formula, space group, case, method, remark, result, experiment
hexagonal ordered Mg0.5Zn0.5Se, "P6_3mc, no. 186", +3.6% isotropic strain within the (0001) plane, DFT-LDA, doubtful, energy relative to the unstrained cell 18.25 meV/atom, -
trigonal MgCd4ZnS6, "P3m1, no. 156", +1.2% isotropic strain within the (10-10) plane, GLLB-SC, -, electron effective mass 0.20 m_e, -
monoclinic indium monotelluride, "C2/m, no. 12", -, vdW-DF-cx, -, volume 31.2 Å³/atom, InTe (Fm-3m): volume = 29.22 Å³/atom (diffraction)
monoclinic ordered IrNiSi0.5Ge1.5, "Pm, no. 6", at 4 GPa, DFT (PBE), -, volume 14.3 Å³/atom, -
cubic TiGa3N4, "Pm-3m, no. 221", -, DFT (PBEsol), doubtful: it includes the strain energy of another functional's geometry, formation energy -0.70 eV/atom, -
TlGaSSe, -, nanosheet, HSE06@PBE, -, theoretical band gap 2.19 eV, -
cubic hafnium silicate, "F-43m, no. 216", -, HSE06@PBE, -, theoretical smallest direct gap 6.418 eV, -
indium nitride, -, -, TPSS, -, volume 16.0 Å³/atom, volume = 15.39 Å³/atom (diffraction)
orthorhombic PdIrSi2, "Pmm2, no. 25", -, DFT (PBE), -, volume 14.1 Å³/atom, -
B1 rubidium bromide, -, -, DFT (PBE), -, static dielectric constant 5.7, "static permittivity = 4.64 (NaCl structure, 298 K, at 1.6 kHz)"
rhombohedral ordered Cd0.5Zn0.5SnO3, "R3, no. 146", -0.5% isotropic strain within the (0001) plane, SevenNet-0 (machine-learned potential), -, "energy relative to the unstrained cell 0.555 meV/atom; mean in-plane stress, positive in tension -1.400 GPa", -
antiperovskite Cr3GaN, -, -, LAK, -, theoretical band gap 0.00 eV, -
MgPbO2, -, nanosheet, MACE-MPA-0 (machine-learned potential), -, lowest optical phonon at the zone centre (negative if imaginary) 166.1 cm⁻¹, -
MnCa4S5, P-6m2, -, DFT (PBEsol), doubtful: it includes the strain energy of another functional's geometry, formation energy -1.67 eV/atom, -
Cu2O, Pn-3m, +4.5% biaxial strain in the (001) plane, GW (G0W0@LDA), -, theoretical smallest direct gap 1.098 eV, unstrained Cu2O (Pn-3m): band gap = 2.1 eV (direct)
hexagonal silicon carbide, "P-6m2, no. 187", -, GFN1-xTB (tight binding), -, volume 11.7 Å³/atom, SiC (R3m): volume = 10.36 Å³/atom (diffraction)
Mo2SSe3, -, "sheet, +4% uniaxial strain along a shortest lattice vector", DFT (PBE), without LO-TO splitting, highest zone-center phonon 394 cm-1, -
cubic potassium hexabromoselenate, "Fm-3m, no. 225", "+1% [110] uniaxial strain, lateral dimensions fixed", DFT-LDA, doubtful, hole mass (harmonic mean over directions) 0.891 m_e, -
orthorhombic ordered Ga0.125Sc0.75Al0.125N, "Pmm2, no. 25", -, DFT (PBE), doubtful, electron effective mass 0.31 m_e, -
rhombohedral Ba2CuO2Br, "R-3m, no. 166", -, DFT (PBEsol), -, formation energy -2.09 eV/atom, -
γ-copper(I) chloride, -, +4.5% strain applied along the [110] axis, GFN1-xTB (tight binding), -, volume 21.0 Å³/atom, unstrained CuCl (F-43m): volume = 19.90 Å³/atom (diffraction)
rhombohedral ordered Mg0.5Zn0.5O, "R-3m, no. 166", -3% strain applied along the [0001] axis, PBEsol+D3(BJ), -, volume 9.2 Å³/atom, -
Si3Ge3N8, R3, -, PBE+D3(BJ), doubtful, hole mass (harmonic mean over directions) 1.530 m_e, -
Sc3B5N8, P3m1, -, r2SCAN+SOC, doubtful: it includes the strain energy of another functional's geometry, formation energy -0.42 eV/atom, -
cubic rubidium cadmium bromide, "Pm-3m, no. 221", -, r2SCANh, -, theoretical smallest direct gap 2.700 eV, -
monoclinic ordered Hf0.5Zr0.5O2, "P2_1/c, no. 14", +3% isotropic strain within the (001) plane, mBJ, -, theoretical smallest direct gap 4.677 eV, -
cubic silver bromide, "Fm-3m, no. 225", lattice parameters set to AgCl values, PBE+D3, without LO-TO splitting, highest zone-center phonon 117 cm-1, "unstrained AgBr (NaCl type, Fm-3m): zone-centre TO phonon = 79 cm⁻¹"
hexagonal TaWTiN3, "P-6, no. 174", -, MACE-MPA-0 (machine-learned potential), -, elastic constant C44 93.16 GPa; Poisson's ratio (Hill average) 0.396; longitudinal speed of sound in a polycrystal 5.656 km/s; transverse speed of sound in a polycrystal 2.346 km/s; elastic Debye temperature 359.2 K, -
hexagonal WV2ReS8, "P-6m2, no. 187", lattice parameters set to WMo2ReS8 values, vdW-DF-C09, -, density of states within about 0.4 eV of the Fermi level 0.560 states/eV per atom; spin polarisation near the Fermi level -2.63 %; largest spin moment on one atom 0.377 μB, -
trigonal cadmium sulfide, "P3m1, no. 156", "+3% equibiaxial strain in (0001), other strain components zero", DFT (PBEsol), -, "hole mass (harmonic mean over directions) 0.295 m_e; energy relative to the unstrained cell 17.00 meV/atom; mean in-plane stress, positive in tension 3.735 GPa", unstrained CdS (P63mc): hole mass = 0.8 m_e (density-of-states)
W2Si, I4/mcm, on the lattice of Ta2Si, revPBE, -, density of states within about 0.2 eV of the Fermi level 0.645 states/eV per atom, -
rhombohedral In4Ga3P2As5, "R3m, no. 160", -, MACE-MPA-0 (machine-learned potential), -, formation energy -0.25 eV/atom, -